Computed values

HSE06+D3(BJ) gives W substituting for Nb (site 2 of 2) in NbS3-I (space group P-1) (1 in 8) a calculated widest gap in the density of states around EF of 0.417 eV and a calculated highest occupied to lowest unoccupied eigenvalue gap of 0.000 eV. Experimentally, undoped NbS3 (P-1) has a band gap of 1.0 eV (photoconduction edge).
r²SCAN gives Ag₂O₄Se (space group Fddd) a calculated bandgap of 0.91 eV.
PBEsol predicts that the point defect Sn_Ga in FeGaHf₄ (space group P4/mcc) (1 in 4) has a N(E) within ~0.4 eV of EF of 1.113 states/eV per atom.
HSE06 predicts that a neutral O vacancy (site 6 of 7) in Rb2Ti6O13 (space group C2/m) (42-atom cell) has a mean outward displacement of first-shell atoms from the defect site of 0.017 Å and a largest displacement of a host atom of 0.108 Å.
PBEsol gives the point defect Zn_In in Al₂In₂N₇Sc₃ (space group R-3m) (16.7% Zn) (remark: doubtful: two programs disagree under PBEsol) a total magnetic moment per cell of 0.368 μB.
r²SCAN predicts that Zr5NbC5 (space group C2/m) has an average distance between C and its 6 nearest neighbours of 2.321 Å.
HSE06 predicts that Hf2PtNiSi2 (space group R3m) has a calculated widest gap in the density of states around EF of 1.182 eV and a calculated highest occupied to lowest unoccupied eigenvalue gap of 1.182 eV.
HSE06 predicts that the (110) surface of FeCoPdNi (space group P4mm) (3.6 Å film) has a N(E) within ~0.2 eV of EF of 0.215 states/eV per atom and a highest spin magnetic moment among all atomic sites of 3.457 μB.
rev-vdW-DF2 gives a sheet of InGaS3 (space group Cmc21) (2 layers) an ionization potential (IP) of 6.86 eV.
r²SCAN gives As₂Nb (space group C2/m) a minimum interatomic distance of 2.448 Å.
r2SCAN+D3(BJ) predicts that a sheet of HfTaSe (space group P4/nmm) (1 layer) has a workfunction of 4.02 eV.
PBEsol predicts that the point defect Tl_In (2-fold site) in Bi₂In₂Sn (space group C2/m) (1 in 12) has a unit cell dimension a of 9.506 Å, a unit-cell parameter b of 5.595 Å, a c-axis lattice parameter of 11.44 Å, a ⟨dNN⟩ (dopant site, 2-fold coordination) of 3.164 Å and a relative change in mean atomic volume of 0.339 %.
r2SCAN+SOC gives the point defect Au_Mg (14-fold site) in AgBa₄Mg₃ (space group P4/mmm) (1 in 12) a N(E) within ~0.4 eV of EF of 0.904 states/eV per atom.
TM predicts that Ta substituting for Nb in L12 NbRu3 (space group Pm-3m) (1 in 8) has a N(E) within ~0.4 eV of EF of 1.106 states/eV per atom.
r²SCAN predicts that the (111) vacancy-ordered double perovskite Cl₆Cs₂Te surface (12.0 Å film) has an ionization potential (IP) of 6.21 eV.
r²SCAN gives a neutral H interstitial in Au2Bi3 (space group P63/mmc) (30-atom cell) a N(E) within ~0.4 eV of EF of 0.359 states/eV per atom.
WC gives the point defect In_Zn in BiY₅Zn₂ (space group I4/mcm) (1 in 8) a N(E) within ~0.4 eV of EF of 1.002 states/eV per atom.
r2SCAN+rVV10 predicts that Ni₂RuSi₄W₂ (space group P3m1) has a mean atomic volume of 14.6 Å^3/atom.
PBEsol gives a (100) film of SrB2C2 (about 8 Å thick ({110} on the underlying tetragonal axes)) a calculated lowest direct band-gap energy E_dir of 1.446 eV.
PBEsol predicts that Ag₄GeSiTe₆ (space group Cm) has a mean atomic volume of 29.8 Å^3/atom.
r2SCAN+rVV10 predicts that a sheet of SnGeIn4Te8 (space group C2/m) (2 layers) has an E_vac − E_CBM of 5.00 eV.
PBEsol gives Nb2Ru2CN (space group Imma) a bulk modulus B of 304 GPa.
HSE12s predicts that N₃Nb₂Zr (space group P-6m2) has a N(E) within ~0.4 eV of EF of 0.247 states/eV per atom.
r2SCAN+D3(BJ)-ATM predicts that the (11-20) O₆Rh₂Sr surface (space group P-31m) (7.8 Å film) (remark: doubtful: it includes the strain energy of another functional's geometry) has a surface formation energy of 1.19 J/m².
HSE06 gives the point defect P_S in EuRbS₂ (space group R-3m) (1 in 14) (remark: doubtful: the run may have ended in a false, metastable or unconverged electronic or spin state) a substitution energy E_sub of 3.56 eV.
PBEsol predicts that the (100) MgSb₂Sn₂ surface (space group Cmc2₁) (4.7 Å film) has an E_vac − E_CBM of 4.02 eV.
PBEsol predicts that CaGe₂Pd₄ (space group P4₂/mnm) has a N(E) within ~0.4 eV of EF of 0.455 states/eV per atom.
HSE06 gives ordered Ga₀.₂₅Al₀.₇₅Sb (space group Pmm2) a calculated widest gap in the density of states around EF of 1.387 eV and a calculated highest occupied to lowest unoccupied eigenvalue gap of 1.387 eV.
r²SCAN gives a neutral Sc vacancy in ScPt5Pd2 (space group I4/mmm) (32-atom cell, from the pure elements) a defect formation energy of 5.24 eV.
r²SCAN predicts that Mo2RhAl (space group P4/mmm) has a unit cell dimension a of 2.751 Å, a c-axis lattice parameter of 7.808 Å, a ρ_calc of 9.045 g cm⁻³, an average distance from each atom to its closest neighbor of 2.744 Å and an average distance between Al and its 12 nearest neighbours of 2.763 Å.
PET-MAD-S 1.6 (machine-learned potential) predicts that Cs₂I₆Th (space group Fm-3m) has a mean atomic volume of 49.7 Å^3/atom.
PET-OMat-S (machine-learned potential) gives AlCu₂Pt (space group C2/m) a Hill shear modulus of 40.29 GPa, an isotropic Young's modulus in the Voigt–Reuss–Hill (VRH) scheme of 111.3 GPa, an isotropic Poisson ratio (VRH) of 0.381, a longitudinal wave speed cL in a polycrystal of 4.401 km/s, a S-wave velocity of the polycrystalline material of 1.929 km/s and a Debye temperature derived from elastic moduli of 273.1 K.